DFT results

Q: What does LDA give for Cu3NS4 (I-42m) (on the lattice of Cu3BS4)?
A: The N(E) within ~0.2 eV of E_F is 0.340 states/eV per atom.

Task: estimate the RS-DDH result for SnS2 (R-3m) (remark: doubtful: the k-mesh, or the interpolation on it, may be too coarse).
Answer: calculated bandgap 2.65 eV
Experimentally, SnS2 (P-3m1) has a band gap of 2.34 eV (indirect absorption edge at 5-300 K).

Task: estimate the r2SCAN result for Al4Ni5W (P4/mmm) (-3% biaxial strain in the (001) plane).
Answer: lattice constant a 2.713 Å, unit-cell parameter c 16.02 Å, density 8.242 g/cc, nearest-neighbor distance averaged over all atoms 2.483 Å, shortest bond length from W to its first coordination sphere 2.633 Å and longest W bond length in the first coordination shell 2.713 Å

Task: estimate the PET-OMat-S (machine-learned potential) result for CdTi2C (R-3m).
Answer: E_f -0.59 eV per atom

Q: What does r2SCAN give for InNbTaC (P-3m1)?
A: The N(E) within ~0.2 eV of E_F is 0.409 states/eV per atom, the VRH shear modulus G is 106.5 GPa, the Young's modulus E in the Hill approximation is 265.7 GPa, the C11 is 309.2 GPa, the C12 is 82.56 GPa and the C13 is 126.3 GPa.

Q: What does rMS-RPBEl give for Pt2Si (I4/mmm) (+2% uniaxial strain along [110])?
A: The N(E) within ~0.2 eV of E_F is 0.310 states/eV per atom, the average electron speed at the Fermi level is 8.480 10⁵ m/s, the energy relative to the unstrained structure is 6.339 meV per atom and the uniaxial stress σ (positive in tension) is 5.942 GPa.

Task: estimate the PBEsol result for MoHfTi2C4 (C2/m).
Answer: mean atomic volume 10.5 A^3/atom

Q: What does LDA give for InNa3Cl6 (R-3)?
A: The mean atomic volume is 23.6 A^3/atom.